First-principles data

With HISS, we obtain for a Na2CN2(010) slab (C2/m, No. 12) (thickness t = 9.9 Å) a calculated band gap of 4.39 eV.

Calculations on La2Ir2Ga3 intermetallic (C2/m, No. 12) with r²SCAN yield a calculated band gap of 0.00 eV.

Calculations on the manganese platinum oxide MnPt2O6 (P-31m, No. 162) with HSE yield a calculated band gap of 2.30 eV.

Calculations on the (010) surface plane of ytterbium bromide YbBr2 (Pnnm, No. 58) (thickness t = 10.1 Å) with sX-LDA (remark: 4f levels left out) yield a calculated band gap of 5.10 eV.

With HSE, we obtain for the (010) surface of SrTaF7 (P21/m) (3.6 Å film) a calculated band gap of 8.15 eV.

Calculations on Ti2Mo3 intermetallic (R-3m, No. 166) with HSE yield a calculated band gap of 0.00 eV.

With GGA-PBEsol, we obtain for a (010) slab of calcium yttrium telluride CaY2Te3 (~9 Å thick, outermost Ca replaced by Mg) a calculated band gap of 0.00 eV.

Calculations on WMoSe2Te2 (C2/m, No. 12) with HSE06+D3(BJ) yield a calculated band gap of 1.00 eV.

With rev-vdW-DF2, we obtain for Sb2AsSe2 (C2/m, No. 12) a calculated band gap of 0.00 eV.

Calculations on a nanosheet of mercury bromide HgBr2 (P-3m1, No. 164) (2L) with r2SCAN+rVV10 yield a calculated band gap of 2.27 eV. In the lab, bulk HgBr2 (Cmc21) shows a band gap of 3.5 eV (end member of Hg(Br,I)2 series).

With sX-LDA, we obtain for Cu4Al3GaSe2Te6 (P1, No. 1) a calculated band gap of 0.70 eV.

Calculations on a hexagonal ScRuSi(10-10) slab (thickness t = 17.8 Å) with HSE yield a calculated band gap of 0.00 eV. Experiment gives bulk ScRuSi (Pnma) a band gap of 0 eV (a metal, no gap).

Calculations on the barium bismuth iodide Ba4BiI5 (Immm, No. 71) with GGA-PBEsol yield a calculated band gap of 1.15 eV.

With PBEsol+SOC, we obtain for the (100) surface plane of calcium iron nickel silicide CaFeNiSi2 (I-4m2, No. 119) (thickness t = 5.8 Å) a calculated band gap of 0.00 eV.

Calculations on the platinum palladium arsenide PtPd8As2 (C2/m, No. 12) with HSE yield a calculated band gap of 0.00 eV.

Calculations on the (100) surface plane of lanthanum copper rhodium germanide LaCuRhGe2 (I-4m2, No. 119) (thickness t = 8.4 Å) with N12 yield a calculated band gap of 0.00 eV.